First-principles data

- TiGeSi (space group Fdd2, no. 43): DFT-LDA DOS near E_F (about ±0.2 eV) 0.377 states/eV per atom
- anti-Ruddlesden-Popper Ca4Sb2O (space group I4/mmm), -2% biaxial strain in the (001) plane: DFT (PBEsol) cell length a 4.556 Å, lattice parameter c 16.34 Å, ρ 4.112 g/cm^3, average nearest-neighbor distance ⟨d_NN⟩ 2.658 Å, d_min(Sb–first shell) 3.167 Å, longest center-to-vertex distance in the Sb coordination polyhedron 3.251 Å; vs experiment: unstrained Ca4Sb2O (I4/mmm): a = 4.677, c = 16.342 Å (diffraction)
- V2TaMoS8 (space group P-6m2, no. 187), +1.5% biaxial strain in the (0001) plane: PBE+D3(BJ) DOS near E_F (about ±0.4 eV) 0.403 states/eV per atom, spin polarisation in the vicinity of the Fermi level -21.52 %, maximum atom-resolved spin moment 0.803 μB, E(ε) − E(0) 5.668 meV atom⁻¹, average in-plane stress (tensile positive) 3.532 GPa
- W3MoS5Se3 (space group Cm): PBE+D3(BJ) cell length a 25.38 Å, b lattice parameter 3.200 Å, lattice parameter c 5.540 Å, ρ 7.900 g/cm^3, average nearest-neighbor distance ⟨d_NN⟩ 2.436 Å, conventional-cell β 102.6 degrees
- GaF3 (space group R-3c): DFT (PBE) atomic volume 12.5 A^3/atom; vs experiment: volume = 11.77 Å³/atom (293 K, diffraction)
- SbVSe2Te2 (space group P2/m), -1% biaxial strain in the (100) plane: DFT (PBEsol) magnetization M 0.00 μ_B/atom
- nickel monoselenide (space group F-43m, no. 216), on the lattice of CuSe: DFT-LDA magnetization M 0.00 μ_B/atom
- SrCaHf2O6 (space group I-42m, no. 121): DFT (PBEsol) atomic volume 13.1 A^3/atom
- Fe5CrO8 (space group P2/m, no. 10): PBE+U ΔE_f -1.68 eV atom⁻¹
- filled skutterudite LaOs4P12 (space group Im-3, no. 204): DFT (PBE) DOS near E_F (about ±0.4 eV) 0.244 states/eV per atom
- TaNb2VO10 (space group Pm): WC calculated VBM–CBM gap 1.50 eV
- CsCl-type lithium auride: DFT (r2SCAN) atomic volume 14.7 A^3/atom